At the PBE+D3(BJ) level, a LiC(010) slab in Immm, #71 (12.1 Å thin film) shows an EA of 3.50 eV.
According to HSE06@PBE, an AlGaN$_2$(11$\bar{2}$0) slab in P3m1, #156 (4.8 Å thin film) has an EA of 3.60 eV.
At the AM05 level, a Ga$_3$AsSb$_2$(100) slab in I$\bar{4}$m2, #119 (8.4 Å thin film) shows an EA of 3.82 eV.
At the PBE0@PBE level, a Zn$_2$Mg$_3$O$_5$(001) slab in Immm, #71 (15.0 Å thin film) shows an EA of 2.33 eV.
At the HSE06@PBE level, an ultrathin sheet of orthorhombic germanium monosulfide in Pnma, #62 (1L) shows an EA of 3.03 eV. Experimentally, GeS (Pnma) has an electron affinity of 4.11 eV (photoemission ionisation energy minus band gap).
At the r²SCAN level, a cubic gallium phosphide(110) slab (9.6 Å thin film) shows an EA of 4.37 eV. Measurements on it find an electron affinity of 3.45 eV (single crystal, (110) face, cleaved surface, approximate preliminary value, photoemission).
At the HSE06@PBE level, a thin film exposing the (001) face of sodium chloride (thickness ≈ 14 Å, Ag substituted for the outermost Na) shows an EA of 3.70 eV.
According to HSE06@PBE, a trigonal tellurium(0001) slab in P3$_1$21, #152 (6.0 Å thin film) has an EA of 5.15 eV. Experiment gives Te (P3121) an electron affinity of 4.6 eV.
At the GGA-PBE level, a Ga$_2$CS(11$\bar{2}$0) slab in R3m, #160 (5.3 Å thin film) shows an EA of 4.42 eV.
At the PBE0@PBE level, an ultrathin sheet of ZrHf$_2$S$_6$ in C2/m, #12 (2 monolayers) shows an EA of 4.57 eV.
At the WC level, a cubic gallium nitride(110) slab (8.0 Å thin film) shows an EA of 4.36 eV. Measurements on GaN (wurtzite, P63mc) find an electron affinity of 4.1 eV (298 K).
According to optB86b-vdW+U, a thin film exposing the (001) face of hafnium titanate (thickness: approx. 7 Å, indexing: ordered cell) has an EA of 3.89 eV.